Computed values

Ti2NbO2N3 (space group Cmc2_1, No. 36) / r²SCAN, of the electrons alone, at long wavelengths / index of refraction: 3.065 / birefringence: 0.765
Sc2WO6 (space group P-31m, No. 162) / r²SCAN, of the electrons alone, at long wavelengths / index of refraction: 2.382 / birefringence: 0.078
ZnBe(SeCN)4 (space group P21) / r²SCAN, of the electrons alone, at long wavelengths / index of refraction: 1.755 / birefringence: 0.326
RbNa(BF4)2 (space group P-3, No. 147) / r²SCAN, of the electrons alone, at long wavelengths / index of refraction: 1.307 / birefringence: 0.002
TlPSe2S (space group Immm, No. 71) / r²SCAN, of the electrons alone, at long wavelengths / index of refraction: 2.513 / birefringence: 0.300
K3Nb3O6(BO3)2 (space group P31m, No. 157) / r²SCAN, of the electrons alone, at long wavelengths / index of refraction: 2.020 / birefringence: 0.021
NaLi2Sb (space group R3m, No. 160) / r²SCAN, of the electrons alone, at long wavelengths / index of refraction: 2.863 / birefringence: 0.028
wolframite-type zinc molybdenum oxide / r²SCAN, of the electrons alone, at long wavelengths / index of refraction: 2.340 / birefringence: 0.237
Ba4Pb3O10 (space group Cmce, No. 64) / r²SCAN, of the electrons alone, at long wavelengths / index of refraction: 2.417 / birefringence: 0.056
LiTbW2O8 (space group C2) / r²SCAN, of the electrons alone, at long wavelengths / index of refraction: 1.966 / birefringence: 0.015
lithium fluoroborate (space group Pnma, No. 62) / r²SCAN, of the electrons alone, at long wavelengths / index of refraction: 1.344 / birefringence: 0.000
beta-In2Se3 (space group R-3m) / r²SCAN, of the electrons alone, at long wavelengths / index of refraction: 3.023 / birefringence: 0.320
NbSbO4 (space group Cc) / r²SCAN, of the electrons alone, at long wavelengths / index of refraction: 2.366 / birefringence: 0.069; vs expt.: NbSbO4 (stibiocolumbite, Pna21): refractive index = 2.419 (at 589 nm, middle principal value, natural mineral, may contain Ta)
alpha-quartz germanium oxide (space group P3_121, No. 152) / r²SCAN, of the electrons alone, at long wavelengths / index of refraction: 1.717 / birefringence: 0.028; vs expt.: refractive index = 1.708 (crystalline, 4-coordinated Ge, at 589 nm, mean over crystal directions if anisotropic), size of the birefringence = 0.04 (hexagonal)
Sr3Cu2Sc2O5S2 (space group I4/mmm, No. 139) / r²SCAN, of the electrons alone, at long wavelengths / index of refraction: 2.258 / birefringence: 0.133
Ce2ZrO6 (space group P-3m1, No. 164) / r²SCAN, of the electrons alone, at long wavelengths / index of refraction: 2.546 / birefringence: 0.042
Be7SiN6 (space group Pmn21) / PBEsol, of the electrons alone, at long wavelengths / index of refraction: 2.170 / birefringence: 0.124
Li2HfSe3 (space group C2/m, No. 12) / r²SCAN, of the electrons alone / index of refraction: 2.662 / birefringence: 0.331
CsLiPb2Te3 (space group R3m, No. 160) / r²SCAN, of the electrons alone, at long wavelengths / index of refraction: 3.039 / birefringence: 0.687
chalcopyrite BeCN2 / r²SCAN, of the electrons alone, at long wavelengths / index of refraction: 2.144 / birefringence: 0.030
NaTaO2 (space group R3m, No. 160) / r²SCAN, of the electrons alone, at long wavelengths / index of refraction: 2.626 / birefringence: 1.123
boric oxide (space group P3_2, No. 145) / r²SCAN, of the electrons alone, at long wavelengths / index of refraction: 1.716 / birefringence: 0.007; vs expt.: B2O3 (amorphous): refractive index = 1.459 (glass); B2O3 (hexagonal, P3121): size of the birefringence = 0.033
KTl2AlF6 (space group Fm-3m, No. 225) / r²SCAN, of the electrons alone, at long wavelengths / index of refraction: 1.650 / birefringence: 0.000
rhombohedral BFO / PBE+U, of the electrons alone / index of refraction: 2.837 / birefringence: 0.184; vs expt.: size of the birefringence = 0.34 (at 550 nm, optically negative, 297 K, retardation measured on an oblique cut); BiFeO3 (R3c): refractive index = 2.6 (film, at 635 nm, transmission)
KNbB2O6 (space group Cc, No. 9) / r²SCAN, of the electrons alone, at long wavelengths / index of refraction: 1.777 / birefringence: 0.102
NaNbMoO6 (space group Cm) / r²SCAN, of the electrons alone, at long wavelengths / index of refraction: 1.950 / birefringence: 0.311
In6MoO12 (space group R-3) / r²SCAN, of the electrons alone, at long wavelengths / index of refraction: 2.281 / birefringence: 0.081
niobium dioxide fluoride (space group P4/mmm, No. 123) / r²SCAN, of the electrons alone / index of refraction: 2.224 / birefringence: 0.791
Y2BeO4 (space group Pnma, No. 62) / r²SCAN, of the electrons alone, at long wavelengths / index of refraction: 1.875 / birefringence: 0.032
vanadia (space group P1, No. 1) / r²SCAN, of the electrons alone, at long wavelengths / index of refraction: 2.381 / birefringence: 0.452; vs expt.: V2O5 (Pmmn): refractive index = 2.42
LiPSe3 (space group C2/m, No. 12) / r²SCAN, of the electrons alone / index of refraction: 2.609 / birefringence: 0.464
PbLuCuSe2S (space group Cmcm, No. 63) / r²SCAN, of the electrons alone, at long wavelengths / index of refraction: 3.204 / birefringence: 0.068